* AgPt4Sr(111) in F-43m, outermost layer half a plane of Ag, subsurface Pt: DFT (r2SCAN) work function φ 3.91 eV
* Sn4Pt(110) in Ccce, outermost layer Sn, subsurface Sn and Pt: DFT (r2SCAN) work function φ 4.21 eV; vs experimental value: Sn4Pt (orthorhombic Sn4Pt, Ccce): work function = 4.7 eV (film, (010) face, photoemission secondary electron cut-off)